Experimentally, LiBr (Fm-3m) has a volume of 20.81 Å³/atom (diffraction). vdW-DF2 gives rock-salt LiBr [Fm-3m] a cell volume per atom of 22 Å³/atom.
PET-OMat-S (machine-learned potential) gives Ta3Nb2C5 [C2/m] (-2.4% biaxial strain in the (001) plane) a cell volume per atom of 11 Å³/atom.